SCAN predicts that the YAuGe (11-20) surface in #186 (6.7 Å slab) has an average DOS within approximately ±0.2 eV of the Fermi level of 0.563 states/eV per atom.
optB88-vdW gives the TiTaC (11-20) surface in #156 (10.7 Å slab) an electron work function of 3.62 eV.
DFT-PBEsol predicts that the (110) surface of VFe2Co in P4/mmm (8.1 Å film) (remark: doubtful) has an average nearest-neighbor distance of 2.375 Å, a height difference between the highest and lowest nuclei in the film of 6.179 Å and a shortest interatomic distance of 2.351 Å.
In experiments on ZnTe (P63mc), the volume is 27.59 Å³/atom (diffraction). DFT-PBE gives wurtzite zinc telluride an atomic volume of 29.5 Å^3/atom.
PET-MAD-S 1.6 (machine-learned potential) gives Zr5C2N3 in #12 a Hill-averaged shear modulus G_H of 157.1 GPa, a Hill-averaged Young's modulus of 378.8 GPa, a Hill-averaged Poisson ratio of 0.206, a polycrystalline P-wave velocity of 7.823 km s⁻¹, a polycrystalline shear wave velocity of 4.762 km s⁻¹ and a Debye temperature (elastic) of 674.5 K.
DFT-PBE gives delafossite AgRhO2 in R-3m an atomic volume of 13.1 Å^3/atom.
In the lab, CoFe (Pm-3m) shows a saturation moment per atom of 2.42 μB (ordered alloy). DFT-PBEsol predicts that B2 CoFe in Pm-3m has a total magnetic moment per atom of 2.24 μB per atom.
DFT-PBE gives a neutral Pt-on-Sb antisite in pyrite-type platinum diantimonide in #205 (supercell size: 24 atoms) an average DOS within approximately ±0.4 eV of the Fermi level of 0.260 states/eV per atom.
DFT-PBEsol predicts that HfSnSiGeO8 in #119 has a theoretical maximum bandgap in the neighbourhood of the Fermi energy of 2.260 eV and a theoretical HOMO-LUMO energy gap ΔE_HL of 2.260 eV.
DFT-PBEsol predicts that a neutral B vacancy in YNi2B2C in I4/mmm (30-atom cell) has an average DOS within approximately ±0.4 eV of the Fermi level of 0.319 states/eV per atom.
DFT-PBE gives zirconium (Zr) in #63 an average DOS within approximately ±0.4 eV of the Fermi level of 1.118 states/eV per atom, a ħω_p (directional average) of 3.968 eV and a ρ_0λ averaged over transport directions of 13.52 10⁻¹⁶ Ω m².
DFT-PBE gives the CoMnAs2 (100) surface in #31 (3.4 Å slab) a specific surface energy of 0.61 J/m2.
DFT (r2SCAN) predicts that Sr2ZrTiO6 in Fm-3m has an atomic volume of 13.0 Å^3/atom.
PET-MAD-S 1.6 (machine-learned potential) predicts that the (001) surface of MgTa2O6 in P42/mnm (4.6 Å film) has a specific surface energy of 2.86 J/m2.
DFT-PBE predicts that the (100) surface of FeCl2 in P42/mnm (8.9 Å film) (remark: not the ground state) has a specific surface energy of 0.01 J/m2.
DFT (r2SCAN) predicts that the PtNiSi (100) surface in #119 (7.8 Å slab) has an average DOS within approximately ±0.2 eV of the Fermi level of 0.482 states/eV per atom.
PBEsol+D3(BJ) predicts that a neutral Al-site vacancy in In2AlP3 in #156 (24-atom host supercell, chemical potentials taken from the elemental phases) (remark: doubtful: it includes the strain energy of another functional's geometry) has a defect formation enthalpy ΔH_f of 4.72 eV.
DFT-PBEsol predicts that the beta-sodium disulfide (11-20) surface in #194 (11.3 Å slab) (remark: doubtful: it includes the strain energy of another functional's geometry) has a specific surface energy of 0.41 J/m2.
DFT-PBE predicts that monoclinic cobalt monogermanide in #12 has a shortest interatomic distance of 2.375 Å.
When bulk CdCl2 (R-3m) is measured, the band gap is 6.4 eV (single crystal, near-normal-incidence reflectance). PBE0@PBE predicts that a sheet of CdCl2 in P-4m2 (1 layer) has a theoretical lowest direct bandgap of 5.879 eV.
PET-OMAD-S (machine-learned potential) predicts that SnSiGe4N8 in #6 has a ΔE_f of -0.25 eV/atom.
rev-vdW-DF2 gives SnZnSSe in #160 an a-axis length of 3.892 Å and a c-axis length of 23.87 Å.
DFT-PBEsol predicts that an isolated sheet of ZrVS4 has a total magnetic moment per atom of 0.16 μB per atom.
DFT-PBEsol predicts that a neutral Al-on-In antisite in AlIn3SbAs3 in #160 (32-atom host supercell, chemical potentials taken from the elemental phases) has a defect formation enthalpy ΔH_f of -0.31 eV.
DFT (r2SCAN) gives the TiRu2Al (110) surface in #123 (4.3 Å slab) an electron work function of 4.55 eV.
DFT-PBEsol predicts that the Be2CdZnTe3Se (010) surface in #8 (10.3 Å slab) has an IP of 5.49 eV.
MACE-MPA-0 (machine-learned potential) gives La2GaAlO6 in #148 (remark: without LO-TO splitting) a highest phonon wavenumber at q = 0 (without LO–TO splitting) of 688 cm-1.
DFT (r2SCAN) gives the Rh3Al (0001) surface in #194 (4.3 Å slab) a specific surface energy of 2.01 J/m2.
In the lab, bulk Cu (Fm-3m) shows a band gap of 0 eV (a metal, no gap). DFT (LDA) predicts that the (110) surface of Cu in Fm-3m (8.8 Å film) has a theoretical band gap of 0.00 eV.
DFT-PBEsol predicts that the (11-20) surface of Sn2GeSTe2 in P3m1 (4.2 Å film) has an IP of 4.80 eV.
DFT-PBEsol gives a (100) film of IrO2 (about 11 Å thick, with Se for the outermost O) an average DOS within approximately ±0.2 eV of the Fermi level of 0.674 states/eV per atom.
vdW-DF-cx gives a neutral O-site vacancy (site 5 of 6) in ordered Ga1.5Al0.5O3 in #8 (30-atom host supercell, chemical potentials taken from the elemental phases) (remark: doubtful: it includes the strain energy of another functional's geometry) a defect formation enthalpy ΔH_f of 4.98 eV.